1. Cu$_3$Fe$_4$V$_6$O$_{24}$ (space group P1): r2SCAN+U volume 12.4 Å³/atom; vs experimental value: Cu3Fe4V6O24 (P-1): volume 12.48 Å³/atom (diffraction)
2. ScTi3N4 (space group Cmmm): r²SCAN volume 9.9 Å³/atom
3. Zn$_{0.062}$Ge$_{0.938}$Se (space group Pnma), random mixed crystal: r2SCAN+rVV10 volume 23.9 Å³/atom
4. Sc$_{0.25}$Hf$_{0.75}$Ge$_2$ (space group Cmcm), random mixed crystal: r²SCAN volume 17.9 Å³/atom